## RbCaBr$_{2}$I (No. 51), uniaxially strained by +1.2% along [001]
PET-OMat-S+D3(BJ) (machine-learned potential) results
strain-induced change in total energy: 0.424 meV per atom
uniaxial tensile stress (negative in compression): 0.279 GPa

## FeNiB$_{2}$ (No. 74), ε$_{biax}$ = +4.5% in the (001) plane
PBEsol results
atomic volume: 8.2 Å³/atom

## B1 lithium hydride, ε$_{biax}$ = -2.4% in the (111) plane
PBEsol results
atomic volume: 7.5 Å³/atom
experiment: unstrained LiH (Fm-3m): volume 8.45 Å³/atom (diffraction)

## BiTaSe$_{4}$ (No. 8), ε$_{biax}$ = +1% in the (100) plane
PBE+D3(BJ) results
mean density of states in a window of roughly ±0.2 eV centred on E$_{F}$: 0.345 states/eV per atom
strain-induced change in total energy: 1.629 meV per atom
avg. in-plane stress (+ = tension): 1.145 GPa

## Al$_{3}$P$_{2}$As (No. 156)
MS2 results
remark: doubtful: it includes the strain energy of another functional's geometry
formation energy per atom: -0.71 eV atom⁻¹

## Ta$_{2}$NbN$_{3}$ (No. 187), uniaxially strained by +1.6% along [1$\bar{1}$00]
MACE-MPA-0 (machine-learned potential) results
strain-induced change in total energy: 4.623 meV per atom
uniaxial tensile stress (negative in compression): 8.567 GPa

## In$_{2}$Al$_{2}$P$_{3}$Sb (No. 35), P2 configuration
PBEsol results
cell parameter a: 8.293 angstrom
b lattice parameter: 8.205 angstrom
lattice constant c: 5.833 angstrom
density: 4.169 g cm⁻³
mean distance to the closest neighbouring atom: 2.470 angstrom

## WReS$_{3}$Te (No. 156)
PBE+D3(BJ) results
formation energy per atom: -0.40 eV atom⁻¹

## silver copper sulfide (No. 63)
PBEsol results
remark: doubtful: it relaxed to a cell whose proportions differ from the given one's by over 8%
atomic volume: 16.9 Å³/atom
experiment: volume 18.00 Å³/atom (diffraction)

## ScRuGe (No. 189), ε$_{biax}$ = -2.4% in the (0001) plane
LAK results
atomic volume: 16.3 Å³/atom

## CaCuP (No. 194), uniaxial ε_[0001] = +3%, ε$_{⊥}$ = 0
revTPSS results
mean density of states in a window of roughly ±0.2 eV centred on E$_{F}$: 0.187 states/eV per atom

## SrCaZr$_{2}$O$_{6}$ (No. 65)
PBE results
formation energy per atom: -3.27 eV atom⁻¹

## Na$_{2}$Mg$_{3}$Te$_{4}$ (No. 215)
PET-OMAD-S (machine-learned potential) results
atomic volume: 33.4 Å³/atom

## Mg3Zn4O7 (R3m), +1% biaxial strain in the (11-20) plane
PBE results
atomic volume: 12.5 Å³/atom

## Ru$_{3}$Ir (No. 25), ε$_{biax}$ = +3% in the (001) plane
PBE results
atomic volume: 14.5 Å³/atom

## YSc$_{2}$AlN$_{4}$ (No. 10)
r²SCAN results
effective mass of electrons: 0.26 m0

## K$_{5}$Cr$_{8}$O$_{16}$ (No. 2)
PBE+U results
cell parameter a: 6.035 angstrom
b lattice parameter: 7.509 angstrom
lattice constant c: 9.071 angstrom

## HfTi$_{3}$O$_{8}$ (No. 8), ε$_{biax}$ = -1.5% in the (001) plane
GFN1-xTB (tight binding) results
effective mass of electrons: 2.00 m0

## Zn$_{4}$ZrP$_{2}$Sb$_{2}$ (No. 123)
MACE-MPA-0 (machine-learned potential) results
elastic stiffness coefficient c$_{44}$: 18.63 GPa

## Sc5InN6 (C2/m), -0.8% biaxial strain in the (001) plane
PBE results
theoretical direct band gap: 0.965 eV

## CdInAlO$_{4}$ (No. 160), ε$_{biax}$ = +1.5% in the (0001) plane
LAK results
effective mass of electrons: 0.26 m0

## AgCuSn (No. 107), at a pressure of 8 GPa
r²SCAN results
volumetric strain: -7.127 %

## V$_{2}$SnGe (No. 47), at a pressure of 12 GPa
PBEsol results
cell parameter a: 3.378 angstrom
b lattice parameter: 3.900 angstrom
lattice constant c: 4.436 angstrom
density: 8.331 g cm⁻³
mean distance to the closest neighbouring atom: 2.580 angstrom
shortest bond length from V to its first coordination sphere: 2.580 angstrom

## cubic antiperovskite Ca$_{3}$NSb, in the Ca$_{3}$NBi lattice
LDA results
bulk modulus: 62 GPa

## anhydrite (CaSO4) (Cmcm), +0.8% uniaxial strain along [100]
LDA results
atomic volume: 12.3 Å³/atom
experiment: unstrained CaSO4 (Cmcm): volume 12.73 Å³/atom (diffraction)

## TiRu$_{2}$IrO$_{8}$ (No. 10)
r2SCAN+rVV10 results
mean density of states in a window of roughly ±0.4 eV centred on E$_{F}$: 0.535 states/eV per atom

## CdHgZn$_{6}$S$_{8}$ (No. 156), under +6.75% shear between [11$\bar{2}$0] and [1$\bar{1}$00]
PBE results
theoretical direct band gap: 0.778 eV

## NdRh3C (Pm-3m), +1.5% biaxial strain in the (001) plane
r²SCAN results
strain-induced change in total energy: 5.382 meV per atom
avg. in-plane stress (+ = tension): 3.988 GPa

## zinc metasilicate (No. 8)
HSE06@PBE results
theoretical direct band gap: 3.005 eV

## Ti$_{3}$Fe$_{5}$ (No. 229), ε$_{biax}$ = -1% in the (001) plane
PBEsol results
mean density of states in a window of roughly ±0.2 eV centred on E$_{F}$: 0.659 states/eV per atom
spin polarization around the Fermi energy: 41.29 %
highest spin moment of any atom: 2.370 μ_B
avg. in-plane stress (+ = tension): -3.922 GPa

## C (R-3m)
rev-vdW-DF2 results
remark: without LO-TO splitting
maximum zone-center phonon frequency (no LO-TO splitting): 1562 cm-1
experiment: C (diamond, Fd-3m): highest zone-centre phonon 1332 cm⁻¹ (single crystal, Raman)

## HgZnTe2 (P-4m2), -1.5% biaxial strain in the (110) plane
PBE results
strain-induced change in total energy: 2.092 meV per atom
avg. in-plane stress (+ = tension): -0.687 GPa